According to GGA-PBEsol, Sr₂Ba₂IrRhO₈ in Amm2 has a mean atomic volume of 14.4 Å^3/atom. At the GGA-PBE level, VMnB₈ (vanadium manganese boride) in P2/m shows a mean atomic volume of 7.5 Å^3/atom. According to GGA-PBE, rock-salt LuS has a mean atomic volume of 19.5 Å^3/atom. In experiments on it, the volume is 18.85 Å³/atom (diffraction). At the GGA-PBEsol level, In₃Ga₃As₂P₄ in Cm shows a mean atomic volume of 23.6 Å^3/atom. According to r2SCAN+rVV10, SnPS₃ in R3̄ has a mean atomic volume of 24.0 Å^3/atom. As measured, SnPS3 (P21/c) has a volume of 22.66 Å³/atom (diffraction). At the PET-MAD-S 1.6 (machine-learned potential) level, SiSe₂ in I4̄2d shows a mean atomic volume of 26.1 Å^3/atom. Experimentally, SiSe2 (Ibam) has a volume of 28.25 Å³/atom (diffraction). At the GGA-PBE level, K2NiF4-type Ba₂RuO₄ in I4/mmm shows a mean atomic volume of 15.6 Å^3/atom. According to LDA, tetragonal WSi2 in I4/mmm has a mean atomic volume of 13.2 Å^3/atom. When WSi2 (I4/mmm) is measured, the volume is 13.48 Å³/atom (diffraction).